Computed values

Q: What does PBEsol+DMFT at 600 K, paramagnetic give for TlTcO3 (Pm-3m)?
A: The DMFT mass enhancement is 1.57, the Sommerfeld parameter γ per f.u. in dynamical mean-field theory (DMFT) is 8.8 mJ/(mol K²), the largest DMFT instantaneous on-site magnetic moment (z component) is 1.87 Bohr magnetons, the maximum single-axis long-lived local moment of the paramagnetic phase from DMFT is 0.61 Bohr magnetons and the E<sub>g</sub> (DMFT, paramagnetic) is 0.0 eV.

Q: What does derived from the filling of voids (a learned potential's choice of filling) give for Nb<sub>7</sub>O<sub>8</sub> (Cmmm, orthorhombic) (element: Li)?
A: The specific capacity Q at full Li insertion is 68 mAh/g.

Task: estimate the DFT-HSE06 result for GaN<sub>3</sub>Zn<sub>3</sub> (R3m, rhombohedral).
Answer: calculated direct band gap 0.95 eV

Q: What does r2SCAN+U give for CuO<sub>4</sub>W (P2/c, monoclinic)?
A: The D<sub>calc</sub> is 7.84 g/cm³ and the decomposition energy (negative if stable) is 9 meV/atom.
In the lab, CuO4W (P-1) shows a density of 7.5 g/cm³ (298 K).

Q: What does DFT-r2SCAN give for Sr2Cu2IrO5 (I4/mmm)?
A: The D<sub>calc</sub> is 7.38 g/cm³, the cohesive energy (E<sub>coh</sub>) is 4.90 eV per atom and the DOS(E<sub>F</sub>) is 0.226 per eV per atom.

Q: What does r2SCAN+rVV10 give for the (10-11) surface of Ti2TaNb7Te16 (P-6m2)?
A: The surface energy σ is 0.83 J/m².

Task: estimate the DFT-r2SCAN result for CeO<sub>6</sub>PaY (Imm2, orthorhombic).
Answer: D<sub>calc</sub> 7.86 g/cm³, decomposition energy (negative if stable) 2 meV/atom and cohesive energy (E<sub>coh</sub>) 7.42 eV per atom

Q: What does DFT-r2SCAN give for O<sub>6</sub>RuSi<sub>2</sub> (P4<sub>2</sub>/mnm, tetragonal)?
A: The maximum on-site magnetic moment is 1.08 Bohr magnetons, the μ<sub>0M</sub> is 0.00 T and the ferromagnetic stabilization energy relative to the lowest competing magnetic order is -20 meV per magnetic atom.

Q: What does r2SCAN+rVV10 give for O<sub>7</sub>OsSb<sub>2</sub> (Pnna, orthorhombic)?
A: The formation energy is -1.30 eV per atom.

Q: What does spin-polarised G₀W₀@HSE06 (with r2SCAN+U's spin-orbit coupling added) give for LiCuO2 (Fd-3m) (start: HSE06)?
A: The fundamental gap from one-shot GW on top of HSE06 including spin–orbit effects is 2.65 eV, the conduction band edge spin splitting (HSE06+G0W0 with SOC) is 4.15 eV and the energy of the lowest unoccupied d state above the CBM (G0W0 on HSE06, with SOC) is 0.00 eV.

Q: What does r2SCAN+DMFT at 600 K, paramagnetic give for AcNiO3 (Pm-3m) (double counting: following, kelvin: 600)?
A: The E<sub>g</sub> (DMFT, paramagnetic) is 0.0 eV, the maximum single-axis long-lived local moment of the paramagnetic phase from DMFT is 0.49 Bohr magnetons and the largest DMFT instantaneous on-site magnetic moment (z component) is 1.33 Bohr magnetons.

Q: What does r2SCAN+U give for Cu<sub>6</sub>La<sub>7</sub>LuO<sub>21</sub> (R-3, rhombohedral)?
A: The D<sub>calc</sub> is 7.37 g/cm³ and the decomposition energy (negative if stable) is 48 meV/atom.

Task: estimate the DFT-r2SCAN result for InTaV<sub>2</sub> (P4/mmm, tetragonal).
Answer: D<sub>calc</sub> 9.76 g/cm³, decomposition energy (negative if stable) 63 meV/atom, cohesive energy (E<sub>coh</sub>) 4.98 eV per atom and DOS(E<sub>F</sub>) 0.31 per eV per atom

Task: estimate the DFT-r2SCAN result for Al<sub>2</sub>CaF<sub>9</sub>K (C222<sub>1</sub>, orthorhombic).
Answer: D<sub>calc</sub> 3.07 g/cm³, decomposition energy (negative if stable) -7 meV/atom and cohesive energy (E<sub>coh</sub>) 5.25 eV per atom

Task: estimate the DFT-r2SCAN result for Cd<sub>4</sub>Co<sub>2</sub>Li<sub>2</sub>NaS<sub>8</sub>Tl (P-3m1, trigonal).
Answer: D<sub>calc</sub> 4.47 g/cm³, decomposition energy (negative if stable) 80 meV/atom and cohesive energy (E<sub>coh</sub>) 3.23 eV per atom

Task: estimate the r2SCANh result for AgO<sub>3</sub>Sb (F-43m, cubic).
Answer: volume per atom 13.5 Å³ per atom
Experimentally, AgO3Sb (Fd-3m) has a volume of 13.44 Å³/atom (298 K, diffraction).

Q: What does DFT-r2SCAN give for BeCClSc (P6<sub>3</sub>mc, hexagonal)?
A: The D<sub>calc</sub> is 3.13 g/cm³ and the cohesive energy (E<sub>coh</sub>) is 5.21 eV per atom.

Task: estimate the DFT-r2SCAN result for Co5Ni2In11 (C2).
Answer: bulk modulus 90 GPa

Q: What does r2SCAN+DMFT at 600 K with a fixed double counting give for Nb<sub>7</sub>Se<sub>16</sub>Ti<sub>2</sub>W (P-6m2, hexagonal) (double counting: fixed, bands: r2scan, kelvin: 600)?
A: The magnetic-ion contribution to the states at the poorer edge of the DMFT gap (0 if there is no gap or a wide band sets it) is 0.00 %.

Task: estimate the DFT-r2SCAN result for CrI<sub>2</sub>OV (P4<sub>2</sub>/mmc, tetragonal).
Answer: altermagnetic (AM) stabilisation energy ΔE = min(E<sub>non</sub>-AM) − min(E<sub>AM</sub>) -0.4 meV per magnetic atom

Task: estimate the DFT-r2SCAN result for CoCuF<sub>8</sub> (C2/c, monoclinic).
Answer: formation energy -1.50 eV per atom

Q: What does DFT-PBEsol give for Pd<sub>2</sub>TiZn (Fm-3m, cubic)?
A: The formation energy is -0.59 eV per atom.

Q: What does DFT-r2SCAN give for BC<sub>3</sub>K<sub>2</sub>N<sub>3</sub> (Fdd2, orthorhombic)?
A: The volume per atom is 17.8 Å³ per atom.

Task: estimate the DD-r2SCANH with spin-orbit coupling result for BiHg<sub>3</sub>Se<sub>4</sub>Br (P6<sub>3</sub>mc).
Answer: smallest vertical gap relative to the band gap E<sub>g</sub>, both from DD-r2SCANH 0.17 eV

Task: estimate the DFT-r2SCAN result for ordered ZnTe<sub>0.75</sub>Se<sub>0.25</sub> (Pmn2<sub>1</sub>, orthorhombic).
Answer: calculated electronic band gap 1.76 eV

Q: What does DFT-r2SCAN give for B20 CoGe?
A: The bulk modulus is 153 GPa.

Q: What does DFT-r2SCAN give for BSr<sub>2</sub> (P6<sub>3</sub>/mmc, hexagonal)?
A: The formation energy is -0.03 eV per atom.

Task: estimate the r2SCAN+rVV10 result for orthorhombic SeSn (Pnma, orthorhombic).
Answer: D<sub>calc</sub> 6.04 g/cm³ and cohesive energy (E<sub>coh</sub>) 3.56 eV per atom
In experiments on it, the density is 6.179 g/cm³ and the cohesive energy is 619 kJ/mol (heats of formation).

Task: estimate the DFT-r2SCAN result for CuRhTa (Pnma, orthorhombic).
Answer: formation energy -0.35 eV per atom

Q: What does DFT-r2SCAN give for Al<sub>2</sub>Co (P-62m, hexagonal)?
A: The D<sub>calc</sub> is 4.90 g/cm³, the decomposition energy (negative if stable) is 106 meV/atom, the cohesive energy (E<sub>coh</sub>) is 4.30 eV per atom and the DOS(E<sub>F</sub>) is 0.31 per eV per atom.

Task: estimate the DFT-r2SCAN result for the (211) surface plane of PrZn<sub>3</sub> (Pnma, orthorhombic).
Answer: surface energy σ 1.10 J/m²

Q: What does DFT-r2SCAN give for AgF<sub>6</sub>NaSi (P321, trigonal)?
A: The D<sub>calc</sub> is 3.64 g/cm³, the decomposition energy (negative if stable) is 24 meV/atom and the cohesive energy (E<sub>coh</sub>) is 4.43 eV per atom.